Simulation summary

A substitutional yttrium impurity at the lanthanum site (Y_La) in LiLa2FeO6 (space group R-3, no. 148) (1 in every 8 substituted) was studied in GW (G0W0@HSE06) (remark: not the ground state), where its computed widest gap near the Fermi level equals 3.422 eV and its computed gap between filled and empty levels equals 3.422 eV.

Within optB88-vdW, the (110) surface of GaSn2Sb (space group I-42d, no. 122) (11.2 Å thick) is found to have a density of states within about 0.2 eV of the Fermi level of 0.164 states/eV per atom.

Within DFT (LDA), a substitutional oxygen impurity at the fluorine site (O_F) (site 3 of 3) in VB2F8 (space group C2/m, no. 12) (doped with 12.5% oxygen) is found to have a net spin moment of the cell of 2 μB and a largest spin moment on one atom of 1.870 μB.

Within PET-OMAD-S (machine-learned potential), α-CuAlBr4 (space group P-42c, no. 112) is found to have a volume of 28.2 Å³/atom. When CuAlBr4 (P-42c) is measured, the volume is 29.04 Å³/atom (293 K, diffraction).

A neutral Te vacancy (site 2 of 2) in Zn4SSeTe2 (space group R3m) (32-atom cell) was studied in hybrid DFT (HSE06), where its computed widest gap near the Fermi level equals 1.210 eV and its computed gap between filled and empty levels equals 1.210 eV.

W substituting for V in Sc3VRu4 (space group R-3m) (1 in 4) was studied in hybrid DFT (HSE06), where its density of states within about 0.4 eV of the Fermi level equals 0.381 states/eV per atom.

Cd2OS (space group I-42d, no. 122) was studied in SevenNet-l3i5 (machine-learned potential), where its formation energy equals -0.80 eV/atom.

Within OFR2, the (110) surface of KLiZnO2 (space group C2/m, no. 12) (9.4 Å thick) (remark: doubtful: it includes the strain energy of another functional's geometry) is found to have a surface energy of 0.99 J/m2.

TiNb2Mo3 (space group P4/mmm, no. 123) was studied in r²SCAN+SOC, where its density of states within about 0.2 eV of the Fermi level equals 1.084 states/eV per atom.

Hf3S3Se2Te (space group Cm, no. 8) was studied in r²SCAN+D3(BJ), where its formation energy equals -1.62 eV/atom.

Within hybrid DFT (HSE06), a neutral Pd vacancy in PdAu7 (space group Fm-3m) (32-atom cell) is found to have a density of states within about 0.4 eV of the Fermi level of 0.236 states/eV per atom.

TaWMoSe6 (space group Cm, no. 8) was studied in DFT (LDA), where its density of states within about 0.4 eV of the Fermi level equals 0.379 states/eV per atom.

Within PBEsol+SOC, a neutral Se vacancy (5-fold site) in CsScUSe5 (space group Cmcm) (32-atom cell) is found to have a density of states within about 0.4 eV of the Fermi level of 0.755 states/eV per atom, a net spin moment of the cell of 6.677 μB, a largest spin moment on one atom of 1.668 μB and a largest orbital moment on one atom, in size of 2.857 μB.

Within DFT (LDA), a substitutional germanium impurity at the gold site (Ge_Au) in CuAuO2 (space group I4_122, no. 98) (1 in every 8 substituted) is found to have a density of states within about 0.4 eV of the Fermi level of 0.500 states/eV per atom.

The (11-20) surface of Hf2GaN (space group R3m, no. 160) (9.5 Å thick) was studied in r²SCAN+D3(BJ)-ATM (remark: doubtful: it includes the strain energy of another functional's geometry), where its surface energy equals 2.20 J/m2.

The (001) surface of Sr8Ca (space group I4/mmm) (8.8 Å film) was studied in BLYP, where its density of states within about 0.2 eV of the Fermi level equals 1.354 states/eV per atom.

CoPtNi3 (space group I4mm, no. 107) was studied in MACE-MPA-0 (machine-learned potential) (remark: without LO-TO splitting), where its highest zone-center phonon frequency equals 246 cm-1.

NaAlSe2 (space group C2/m, no. 12) was studied in DFT (PBEsol), where its formation energy equals -0.99 eV/atom.

Within DFT (r2SCAN), the (10-10) surface of Sc3Pd2Al3Si (space group P-62m, no. 189) (18.4 Å thick) is found to have a mean distance to the nearest neighbour of 2.658 Å, a distance between the film's outermost nuclei of 16.93 Å and a shortest distance between two atoms of 2.553 Å.

Within HSE06+D3, GeAsSe (space group C2/m) is found to have a volume of 25.3 Å³/atom. Experimentally, GeAsSe (Pnna) has a volume of 24.94 Å³/atom (diffraction).

Within PET-OMAD-S (machine-learned potential), wurtzite-derived ZnTiN2 is found to have a volume of 11.8 Å³/atom.

Within DFT (PBEsol), the (110) surface of CoPt3Cu2 (space group Pmm2, no. 25) (6.5 Å thick) is found to have a density of states within about 0.2 eV of the Fermi level of 1.199 states/eV per atom, a spin polarisation near the Fermi level of -42.94 % and a largest spin moment on one atom of 1.982 μB.

A neutral sulfur vacancy defect (Vac_S) (next to 1 Hg, 1 Mg and 2 Zn) in ordered Mg0.4Hg0.4Zn0.2S (space group Cm, no. 8) (30-atom supercell, referenced to the pure elements) was studied in hybrid DFT (HSE06), where its formation energy equals 2.40 eV.

A neutral fluorine interstitial (F_i) in Fr2KAgF6 (space group Fm-3m, no. 225) (calculated in a cell of 30 atoms) was studied in SG4, where its density of states within about 0.4 eV of the Fermi level equals 0.684 states/eV per atom.

The (101) surface of CaHf4Zn5 (space group P4/mmm, no. 123) (13.0 Å thick) was studied in hybrid DFT (HSE06), where its work function equals 3.73 eV.

SrCa2Te3 (space group P-3m1) was studied in PET-OMAD-S (machine-learned potential), where its volume equals 32.7 Å³/atom.

Within r²SCAN+D3(BJ), a substitutional tin impurity at the platinum site (Sn_Pt) in PtTe (space group R-3m, no. 166) (1 in every 14 substituted) is found to have a density of states within about 0.4 eV of the Fermi level of 0.443 states/eV per atom.

Within PET-MAD-S 1.6 (machine-learned potential), Au2CuSn3 (space group Cmcm, no. 63) is found to have a shear modulus (Hill average) of 23.14 GPa, a Young's modulus (Hill average) of 63.44 GPa and a Poisson's ratio (Hill average) of 0.371.

The (100) surface of Ti4Nb2CN5 (space group C2/m, no. 12) (13.6 Å thick) was studied in DFT (PBEsol), where its work function equals 3.38 eV.

Within MACE-MPA-0 (machine-learned potential), Zr3Ni4SiGe3 (space group Imm2, no. 44) is found to have a bulk modulus of 159 GPa.

Y3PtAu2In3 (space group P-62m) was studied in vdW-DF3-opt1, where its computed band gap equals 0.00 eV.

Within GAM, a neutral Zr interstitial in Na2ZrF6 (space group P-31m) (27-atom cell, from the pure elements) (remark: doubtful: it includes the strain energy of another functional's geometry) is found to have a formation energy of 4.77 eV.